DFT (LDA) predicts that Fe2P2O7 (space group C2/m) has a V/N of 10.5 Å^3/atom. Measurements on Fe2P2O7 (P21/c) find a volume of 10.37 Å³/atom (296 K, diffraction).

DFT-PBEsol gives Al2Ga2P3As (space group #156) a V/N of 20.9 Å^3/atom.

PET-MAD-S 1.6 (machine-learned potential) gives NaLuRhSb (space group #93) a V/N of 20.9 Å^3/atom.

DFT-r2SCAN predicts that SrPbGe2O6 (space group #225) ([111] axis strained uniaxially by +1.5%) has a V/N of 11.3 Å^3/atom.

r2SCAN+D3(BJ) predicts that C13H12N2O2 (space group #2) (under an applied pressure of 1 GPa) has a V/N of 8.5 Å^3/atom. When C13H12N2O2 (P-1) at ambient pressure is measured, the volume is 10.06 Å³/atom (298 K, diffraction).

PET-OMat-S+D3(BJ) (machine-learned potential) gives Sn2PtS6 (space group C2/m) a V/N of 20.7 Å^3/atom.

DFT-PBEsol gives Li5RhO4 (space group #12) a V/N of 9.9 Å^3/atom.

PET-MAD-S 1.6 (machine-learned potential) predicts that SnGeSeTe (space group Pmmm) (at 4 GPa) has a V/N of 25.5 Å^3/atom.

DFT-HSE06 predicts that Ni9GeSb2 (space group #123) ([001] axis strained uniaxially by -3%) has a V/N of 11.9 Å^3/atom.

BEEF-vdW gives SrHg2InBi (space group #12) (+1% biaxial strain parallel to (010)) a V/N of 32.4 Å^3/atom.

DFT-r2SCAN gives In2GaBNP3 (space group P1) (+2% biaxial strain in the (010) plane) a V/N of 18.0 Å^3/atom.

DFT (LDA) predicts that KInP2S7 (space group #5) (under an applied pressure of 1 GPa) has a V/N of 22.4 Å^3/atom. When KInP2S7 (C2) at ambient pressure is measured, the volume is 24.74 Å³/atom (diffraction).

DFT-r2SCAN predicts that CdHg2S2Se (space group Cmc21) (at 4.5 GPa) has a V/N of 25.3 Å^3/atom.

rev-vdW-DF2 predicts that PdV2Se6 (space group C2/m) has a V/N of 19.7 Å^3/atom.

optB88-vdW predicts that W5Se2 (space group #139) has a V/N of 18.0 Å^3/atom.

DFT-PBEsol gives Rh8Co (space group I4/mmm) (at 6 GPa) a V/N of 13.0 Å^3/atom.